PBEsol predicts that Co3Mn3Sn2 (space group P4mm) (under uniaxial strain of +1.5% in the [100] direction) (remark: not the ground state) has an average volume per atom of 13.2 A^3/atom.

PBE+D3(BJ) predicts that BiSbSe2Te (space group R3m) (under uniaxial strain of +2% in the [1-100] direction) has an average volume per atom of 29.0 A^3/atom.

r2SCAN gives cubic strontium disilicide an average volume per atom of 23.4 A^3/atom. As measured, SrSi2 (P4132) has a volume of 23.04 Å³/atom (diffraction).

PBEsol predicts that Al2GeO7Si (space group Cm) ((001) biaxial strain, ε = -2.25%) has an average volume per atom of 10.2 A^3/atom.

r2SCAN+D3(BJ) predicts that F12GaRb4V (space group P-3m1) (under uniaxial strain of +1.5% in the [0001] direction) has an average volume per atom of 16.2 A^3/atom.

PBEsol gives HfO4Sn (space group R-3m) an average volume per atom of 10.8 A^3/atom.

PBEsol gives Mo2IrCu (space group Pmm2) (at 8 GPa) an average volume per atom of 13.6 A^3/atom.

PBEsol predicts that GeTa (space group I41md) has an average volume per atom of 17.5 A^3/atom.

r2SCAN predicts that Cu2MnSn (space group Cmcm) ((100) biaxial strain, ε = -1.5%) has an average volume per atom of 14.8 A^3/atom. Experiment gives unstrained Cu2MnSn (Fm-3m) a volume of 14.72 Å³/atom (diffraction).

PET-OMat-S (machine-learned potential) gives ordered Ga0.5Al0.5N (space group P3m1) ((0001) biaxial strain, ε = -2.4%) an average volume per atom of 10.8 A^3/atom.

PET-OMat-S+D3(BJ) (machine-learned potential) predicts that lithium formate monohydrate (LiCH3O3) has an average volume per atom of 9.5 A^3/atom.

PET-OMAD-S+D3(BJ) (machine-learned potential) predicts that gamma-tellurium dioxide (space group P212121) (remark: doubtful: it relaxed to a cell whose proportions differ from the given one's by over 8%) has an average volume per atom of 13.7 A^3/atom. In the lab, TeO2 (P212121) shows a volume of 15.23 Å³/atom (diffraction).